First-principles data

Ru2NbTi [P4/mmm] by MACE-MPA-0 (machine-learned potential) -> elastic modulus C44 57.51 GPa, Poisson's ratio (Hill) 0.352, speed of sound (longitudinal, polycrystalline) 5.840 km/s, shear sound speed (polycrystalline) 2.789 km/s, elastic-constant Debye temperature TD 376.4 K
Be2PI [P3m1], lattice fixed to that of Be2AsI by DFT (LDA) (remark: doubtful) -> elastic modulus C44 10.94 GPa, Poisson's ratio (Hill) 0.215, speed of sound (longitudinal, polycrystalline) 4.408 km/s, shear sound speed (polycrystalline) 2.656 km/s, elastic-constant Debye temperature TD 319.9 K
Al3GaIn3P7 [R3m] by GFN1-xTB (tight binding) -> elastic modulus C44 26.43 GPa
PtCuSn2 [P-3m1] by PET-OMat-S (machine-learned potential) -> elastic modulus C44 37.99 GPa, Poisson's ratio (Hill) 0.391, speed of sound (longitudinal, polycrystalline) 3.549 km/s, shear sound speed (polycrystalline) 1.500 km/s, elastic-constant Debye temperature TD 185.7 K
wurtzite HgTe, lattice fixed to that of CdTe by PET-MAD-S 1.6+D3(BJ) (machine-learned potential) -> elastic modulus C44 10.17 GPa, Poisson's ratio (Hill) 0.367, speed of sound (longitudinal, polycrystalline) 2.800 km/s, shear sound speed (polycrystalline) 1.282 km/s, elastic-constant Debye temperature TD 132.1 K; vs experiment: unstrained HgTe (F-43m): Poisson's ratio = 0.35 (290 K, Hill average from single-crystal stiffnesses), longitudinal speed of sound = 2.76 km/s (298 K), Debye temperature = 142.8 K (from elastic constants, limit T to 0 K)
NiCoIrSi6 [I4mm] by MACE-MPA-0 (machine-learned potential) -> elastic modulus C44 67.63 GPa, Poisson's ratio (Hill) 0.373, speed of sound (longitudinal, polycrystalline) 6.171 km/s, shear sound speed (polycrystalline) 2.775 km/s, elastic-constant Debye temperature TD 386.9 K
PtCoNiPdSi8 [R3m] by PET-OMat-S (machine-learned potential) -> elastic modulus C44 30.69 GPa
Ni4SiGe3 [I4mm] by MACE-MPA-0 (machine-learned potential) -> elastic modulus C44 56.93 GPa, Poisson's ratio (Hill) 0.362, speed of sound (longitudinal, polycrystalline) 5.047 km/s, shear sound speed (polycrystalline) 2.345 km/s, elastic-constant Debye temperature TD 336.0 K
Nb2SiN [P4/mmm] by PET-OMAD-S (machine-learned potential) -> elastic modulus C44 51.26 GPa, Poisson's ratio (Hill) 0.318, speed of sound (longitudinal, polycrystalline) 6.683 km/s, shear sound speed (polycrystalline) 3.454 km/s, elastic-constant Debye temperature TD 481.2 K
delafossite AlAuO2 [R-3m] by MACE-MPA-0 (machine-learned potential) -> elastic modulus C44 43.43 GPa, Poisson's ratio (Hill) 0.310, speed of sound (longitudinal, polycrystalline) 5.330 km/s, shear sound speed (polycrystalline) 2.799 km/s, elastic-constant Debye temperature TD 412.5 K
trigonal Te [P3121] by PBE+D3(BJ) -> elastic modulus C44 47.43 GPa, Poisson's ratio (Hill) 0.232, speed of sound (longitudinal, polycrystalline) 3.221 km/s, shear sound speed (polycrystalline) 1.904 km/s, elastic-constant Debye temperature TD 197.7 K; vs experiment: C44 = 30.9 GPa (at room temperature, on a single crystal), Poisson's ratio = 0.33 (hexagonal), longitudinal speed of sound = 2610 m/s, transverse speed of sound = 1.41 km/s (polycrystal, 98% dense, ultrasonic pulse-echo), Debye temperature = 153 K (trigonal)
SnSi4Ge5 [R3m] by PET-OMat-S (machine-learned potential) -> elastic modulus C44 38.78 GPa, Poisson's ratio (Hill) 0.222, empirical-model Hv 6.594 GPa, speed of sound (longitudinal, polycrystalline) 5.381 km/s, shear sound speed (polycrystalline) 3.218 km/s, elastic-constant Debye temperature TD 370.7 K
SnTi2SrO6 [P4/mmm] by MACE-MPA-0 (machine-learned potential) -> elastic modulus C44 85.91 GPa
CoFe2Mn [P3m1] by MEAM (force field) -> elastic modulus C44 42.73 GPa, Poisson's ratio (Hill) 0.366, speed of sound (longitudinal, polycrystalline) 5.522 km/s, shear sound speed (polycrystalline) 2.535 km/s, elastic-constant Debye temperature TD 374.9 K
Al2Cu3Co3 [R-3m] by SevenNet-l3i5 (machine-learned potential) -> elastic modulus C44 38.80 GPa, Poisson's ratio (Hill) 0.395, speed of sound (longitudinal, polycrystalline) 5.595 km/s, shear sound speed (polycrystalline) 2.328 km/s, elastic-constant Debye temperature TD 343.8 K
IrCuAl4 [P4/mmm] by MACE-MPA-0 (machine-learned potential) -> elastic modulus C44 50.65 GPa, Poisson's ratio (Hill) 0.300, speed of sound (longitudinal, polycrystalline) 5.639 km/s, shear sound speed (polycrystalline) 3.014 km/s, elastic-constant Debye temperature TD 391.8 K
fcc Mg by optB88-vdW -> elastic modulus C44 18.60 GPa, Poisson's ratio (Hill) 0.310, speed of sound (longitudinal, polycrystalline) 5.346 km/s, shear sound speed (polycrystalline) 2.805 km/s, elastic-constant Debye temperature TD 329.5 K; vs experiment: Mg (P63/mmc): longitudinal speed of sound = 5.77 km/s (ultrasonic), transverse speed of sound = 3.08 km/s; Mg (hcp (A3), P63/mmc): Poisson's ratio = 0.277; Mg (hcp, P63/mmc): Debye temperature = 400 K
MnFeNi6 [P4/mmm] by MEAM (force field) -> elastic modulus C44 101.0 GPa, Poisson's ratio (Hill) 0.302, speed of sound (longitudinal, polycrystalline) 5.829 km/s, shear sound speed (polycrystalline) 3.102 km/s, elastic-constant Debye temperature TD 460.4 K
AuAlN2 [R3m] by PET-MAD-S 1.6 (machine-learned potential) -> elastic modulus C44 31.39 GPa, Poisson's ratio (Hill) 0.370, speed of sound (longitudinal, polycrystalline) 5.137 km/s, shear sound speed (polycrystalline) 2.332 km/s, elastic-constant Debye temperature TD 337.6 K
Mo [Im-3m] by revPBE -> elastic modulus C44 103.8 GPa, Poisson's ratio (Hill) 0.299, speed of sound (longitudinal, polycrystalline) 6.489 km/s, shear sound speed (polycrystalline) 3.476 km/s, elastic-constant Debye temperature TD 458.4 K; vs experiment: C44 = 109 GPa (single crystal, 293 K), Poisson's ratio = 0.31 (polycrystal, arc-cast), longitudinal speed of sound = 6475 m/s (293 K), transverse speed of sound = 3.348 km/s (sample density 10.09 g/cm3), Debye temperature = 459 K (b.c.c., 0 K)
fcc Pt by DFT-PBEsol -> elastic modulus C44 78.12 GPa, Poisson's ratio (Hill) 0.394, speed of sound (longitudinal, polycrystalline) 4.186 km/s, shear sound speed (polycrystalline) 1.750 km/s, elastic-constant Debye temperature TD 238.8 K; vs experiment: C44 = 73.4 GPa (single crystal, 300 K, inelastic X-ray scattering), Poisson's ratio = 0.377 (cast), longitudinal speed of sound = 4080 m/s (fcc, 293 K), transverse speed of sound = 1.67 km/s (298 K), Debye temperature = 240 K (compiled low-temperature limit)
Al10CuTa [R-3] by EAM (force field) -> elastic modulus C44 17.31 GPa, Poisson's ratio (Hill) 0.371, speed of sound (longitudinal, polycrystalline) 5.123 km/s, shear sound speed (polycrystalline) 2.318 km/s, elastic-constant Debye temperature TD 306.1 K
Mn2Co4GaSi [R-3m] by MACE-MPA-0 (machine-learned potential) -> elastic modulus C44 86.70 GPa, Poisson's ratio (Hill) 0.270, speed of sound (longitudinal, polycrystalline) 6.306 km/s, shear sound speed (polycrystalline) 3.541 km/s, elastic-constant Debye temperature TD 521.1 K
HgCu2Br4 [I-42m] by PET-OMAD-S (machine-learned potential) -> elastic modulus C44 7.48 GPa, Poisson's ratio (Hill) 0.339, speed of sound (longitudinal, polycrystalline) 2.097 km/s, shear sound speed (polycrystalline) 1.036 km/s, elastic-constant Debye temperature TD 116.0 K